Calculated properties

We ran r2SCAN+rVV10 on ThZnSbN in P4/nmm and found that its ΔE_f is -1.20 eV atom⁻¹.
When YMg₃N₃ in P3̄1m is calculated with r2SCAN meta-GGA, the ΔE_f is -0.97 eV atom⁻¹.
As measured, Ag2MoO4 (Fd-3m) has a formation enthalpy of -840.9 kJ/mol. We ran r2SCAN+rVV10 on Ag₂MoO₄ in Fddd and found that its ΔE_f is -1.30 eV atom⁻¹.
When Ca₆Ga₂O in P2₁/c is calculated with r2SCAN meta-GGA, the ΔE_f is -0.94 eV atom⁻¹.
When Er2MgNi2 in R-3 is calculated with r2SCAN meta-GGA, the ΔE_f is -0.31 eV atom⁻¹.
When W5Si6 in I4/mmm is calculated with r2SCAN meta-GGA, the ΔE_f is -0.24 eV atom⁻¹.
When CsNaSbClF6 in Cmc21 is calculated with r2SCAN meta-GGA, the ΔE_f is -2.59 eV atom⁻¹.
When PdAlTe₂ in P2/m is calculated with r2SCAN+rVV10, the ΔE_f is -0.43 eV atom⁻¹.
We ran HSE06 hybrid DFT on BiAs₂P₇ in P2₁/c and found that its ΔE_f is 0.03 eV atom⁻¹.
In experiments on ThTi2O6 (brannerite, C2/m), the formation enthalpy is -3095 kJ/mol, or -3.5642 eV/atom (drop solution calorimetry). When ThTi₂O₆ in C2/c (spin polarization neglected) is calculated with HSE06 hybrid DFT, the ΔE_f is -3.48 eV atom⁻¹.
When CuIn₃P₂S₂ in P4̄m2 is calculated with r2SCAN meta-GGA, the ΔE_f is -0.49 eV atom⁻¹.
We ran r2SCAN meta-GGA on GaAl₄P₅ in P2₁ and found that its ΔE_f is -0.69 eV atom⁻¹.
We ran r2SCAN meta-GGA on K₃Ge₁₃Si₄ in Fd3̄m and found that its ΔE_f is -0.05 eV atom⁻¹.
When ZnTi₄Se₈I in R3m is calculated with r2SCAN+rVV10, the ΔE_f is -1.11 eV atom⁻¹.
We ran r2SCAN meta-GGA on SrCaBN₂Cl in Pnma and found that its ΔE_f is -1.74 eV atom⁻¹.
We ran r2SCAN meta-GGA on LiFe₃Ir₄ in P4/mmm and found that its ΔE_f is -0.15 eV atom⁻¹.
We ran r2SCAN meta-GGA on Zr₄CN in I4₁md and found that its ΔE_f is -1.04 eV atom⁻¹.
We ran r2SCAN+rVV10 on Li₃AgBi₄Se₈ in R3̄m and found that its ΔE_f is -0.70 eV atom⁻¹.
When CsSr₂Au₃ in Cmcm is calculated with r2SCAN meta-GGA, the ΔE_f is -0.66 eV atom⁻¹.
When K₂Sn₂S₅ in C2/c is calculated with r2SCAN meta-GGA, the ΔE_f is -0.92 eV atom⁻¹.
When AlVO₄ in I4̄ is calculated with r2SCAN+U, the ΔE_f is -2.75 eV atom⁻¹.
When PoS in Cccm is calculated with r2SCAN+rVV10, the ΔE_f is 0.01 eV atom⁻¹.
When TaVSiO7 in P213 is calculated with r2SCAN meta-GGA, the ΔE_f is -2.88 eV atom⁻¹.
When Ti₂BC in C2/m is calculated with r2SCAN meta-GGA, the ΔE_f is -0.96 eV atom⁻¹.
We ran DFT (PBEsol) on RbY₃Hf₂O₉ in P2₁/m and found that its ΔE_f is -3.37 eV atom⁻¹.
When KLa₈AlTi₃Ta₈O₄₀ in P1̄ is calculated with r2SCAN meta-GGA, the ΔE_f is -3.35 eV atom⁻¹.
When Bi₂In₃OF₁₃ in P1̄ is calculated with r2SCAN+rVV10, the ΔE_f is -2.64 eV atom⁻¹.
We ran r2SCAN+rVV10 on NaSi₂(AsO₄)₃ in R3̄ and found that its ΔE_f is -1.94 eV atom⁻¹.
When K₂Zn₅Te₆ in P4̄m2 is calculated with r2SCAN+rVV10, the ΔE_f is -0.67 eV atom⁻¹.
When ThTeS in P6̄2m is calculated with r2SCAN meta-GGA, the ΔE_f is -1.88 eV atom⁻¹.
Measurements on HgSe (α, F-43m) find a formation enthalpy of -0.295 eV/atom (298.15 K, third-law evaluation, uncertainty 20, torsion-effusion vapour pressure). We ran r2SCAN meta-GGA on cinnabar-type HgSe and found that its ΔE_f is -0.26 eV atom⁻¹.
When KTiO(OH)₃ in R3̄c is calculated with HSE06 hybrid DFT, the ΔE_f is -1.89 eV atom⁻¹.